Simulation summary

MACE-MPA-0 (machine-learned potential) gives Sr₂BiNbO₆ (space group Pmm2) a lowest optical-branch frequency at the BZ center (negative for an imaginary mode) of -69.48 cm-1.

As measured, unstrained TaVO5 (Pnma) has a volume of 16.19 Å³/atom (diffraction). r2SCAN gives TaVO₅ (space group Pnma) (biaxially strained by -3.6% in the (001) plane) an atomic volume of 16 A^3/atom.

PBE predicts that Al₇P₄As₃ (space group R3m) has an average electron effective mass of 0.33 mₑ.

PET-OMat-S (machine-learned potential) predicts that Ba₂CuTe₃ (space group P6̄) has a formation energy of -0.9 eV atom⁻¹.